Calculated properties

SevenNet-0 (machine-learned potential) predicts that LiCdAlS3 (space group Cm, no. 8) has a mean atomic volume of 22 Å^3/atom.
r2SCAN predicts that Ba3Ga3Ge2SbO14 (space group P321, no. 150) has a mean atomic volume of 15 Å^3/atom.
BLYP predicts that YAgO (space group P4/nmm, no. 129) has a mean atomic volume of 20 Å^3/atom.
BLYP predicts that BeCdSe2 (space group Pmn2_1, no. 31) has a mean atomic volume of 24 Å^3/atom.
LDA gives HfTiCSb (space group P6_3mc, no. 186) a mean atomic volume of 15 Å^3/atom.
rVV10 predicts that tin selenide (space group P3m1, no. 156) (+2.4% (0001) biaxial strain) (remark: doubtful: it relaxed to a cell whose proportions differ from the given one's by over 8%) has a mean atomic volume of 32 Å^3/atom. Measurements on unstrained SnSe (Fm-3m) find a volume of 27.27 Å³/atom (diffraction).
r2SCAN predicts that GeHfO3 (space group R3m, no. 160) has a mean atomic volume of 14 Å^3/atom.
HSE06 gives MgScCu2Ag2 (space group Imm2) a mean atomic volume of 17 Å^3/atom.
r2SCAN-L predicts that YCuMg5 (space group P4/mmm) has a mean atomic volume of 22 Å^3/atom.
HSE06 predicts that calcium hafnate (space group R3c, no. 161) has a mean atomic volume of 13 Å^3/atom.
GFN1-xTB (tight binding) predicts that Sn5Ge4Si (space group Imm2) has a mean atomic volume of 28 Å^3/atom.
r2SCAN gives BaSr3Mg4 (space group Im-3m) a mean atomic volume of 38 Å^3/atom.
PBEsol predicts that KRb3Pd2H4 (space group Amm2, no. 38) ([010] axis strained uniaxially by -1.6%) has a mean atomic volume of 22 Å^3/atom.
PBEsol predicts that HfZrCN (space group Pmm2, no. 25) has a mean atomic volume of 12 Å^3/atom.
PET-OMat-S (machine-learned potential) gives HgZnSeTe (space group R3m, no. 160) a mean atomic volume of 30 Å^3/atom.
r2SCAN+rVV10 gives strontium carbide (space group P4_2/mnm, no. 136) a mean atomic volume of 20 Å^3/atom. As measured, SrC2 (I4/mmm) has a volume of 19.09 Å³/atom (diffraction).
PBEsol predicts that Si5Ge3 (space group P-43m) has a mean atomic volume of 21 Å^3/atom.
HSE06+D3(BJ) predicts that ordered GaSe0.25S0.75 (space group Cm, no. 8) has a mean atomic volume of 22 Å^3/atom.
PET-MAD-S 1.6 (machine-learned potential) gives Ba2SrZn (space group P4/mmm) a mean atomic volume of 46 Å^3/atom.
r2SCAN predicts that Mo3Ag (space group Immm, no. 71) has a mean atomic volume of 16 Å^3/atom.
vdW-DF-cx gives HfZrTiSe6 (space group P312) a mean atomic volume of 23 Å^3/atom.
r2SCAN gives BaSrScNbO6 (space group Cm, no. 8) a mean atomic volume of 14 Å^3/atom.
PBEsol gives PtTe2 (space group Pnnm) a mean atomic volume of 25 Å^3/atom. As measured, PtTe2 (P-3m1) has a volume of 24.43 Å³/atom (diffraction).
r2SCAN+rVV10 predicts that AgCdGaSe3 (space group Cm) has a mean atomic volume of 26 Å^3/atom.